## Pt$_4$Ni$_6$LiAu (space group No. 139)
PBEsol+SOC results
average DOS within approximately ±0.4 eV of the Fermi level: 1.367 states/eV per atom
largest on-site spin moment: 0.538 Bohr magnetons
largest absolute orbital contribution to an atom's magnetic moment: 0.055 Bohr magnetons

## Ca2SnGeS4 (space group P2/m), on the lattice of Ca2SnGeSe4
r²SCAN results
remark: without LO-TO splitting
highest optical phonon frequency at Γ: 233 cm^-1

## Hg$_4$Zn$_4$Se$_5$S$_3$ (space group No. 1)
HSE06 results
ΔH$_f$: -0.59 eV per atom

## chalcopyrite magnesium germanium diarsenide
LDA results
lowest ω$_{opt}$(Γ) (< 0 if imaginary): 61.83 cm^-1

## InB$_3$P$_2$Sb$_2$ (space group No. 5)
r²SCAN results
remark: without LO-TO splitting
highest optical phonon frequency at Γ: 665 cm^-1

## Sc$_4$GaB$_3$O$_{12}$ (space group No. 2)
MACE-MPA-0 (machine-learned potential) results
volume: 12.3 Å³/atom

## Cd$_2$Hg$_2$ZnSe$_5$ (space group No. 8), -0.75% biaxial strain in the (001) plane
Stillinger-Weber (force field) results
lowest ω$_{opt}$(Γ) (< 0 if imaginary): 52.75 cm^-1

## RbIrTe2 (space group P63/mmc)
vdW-DF3-opt2 results
ΔH$_f$: -0.46 eV per atom

## wurtzite cadmium(II) sulfide (space group No. 186), +2% uniaxial strain along [0001]
optB88-vdW results
E$_{strained}$ − E$_{unstrained}$: 1.822 meV/atom
longitudinal stress in uniaxial tension (+) or compression (−): 1.268 GPa

## hexagonal GaTe (space group P63/mmc), -1.2% uniaxial strain along [1-100]
HSE06+D3 results
remark: without LO-TO splitting
highest optical phonon frequency at Γ: 290 cm^-1
lab value: GaTe (P63/mmc): highest zone-centre phonon 287 cm⁻¹ (by Raman spectroscopy, on a film)

## In$_2$GaAlSe$_4$ (space group No. 5)
HSE06 results
computed band gap: 1.83 eV

## LiSr$_2$O$_6$I (space group No. 148)
PBEsol+D3(BJ) results
lowest ω$_{opt}$(Γ) (< 0 if imaginary): 35.00 cm^-1
mean electronic dielectric constant ε$_∞$: 3.718
static refractive index n(0) averaged over directions: 1.928
signed birefringence (n$_ε$ − n$_ω$): -0.005

## TlIn$_4$I$_2$Br$_3$ (space group No. 44)
LDA results
remark: doubtful
effective mass of electrons: 0.22 mₑ

## V$_6$IrGe (space group No. 200)
GGA-PBEsol results
bulk modulus B$_0$: 226 GPa

## Hg$_2$Zn$_3$Se$_4$Te (space group No. 160)
Stillinger-Weber (force field) results
lowest ω$_{opt}$(Γ) (< 0 if imaginary): 31.02 cm^-1

## LiCaBN$_2$ (space group No. 119)
N12 results
volume: 15.7 Å³/atom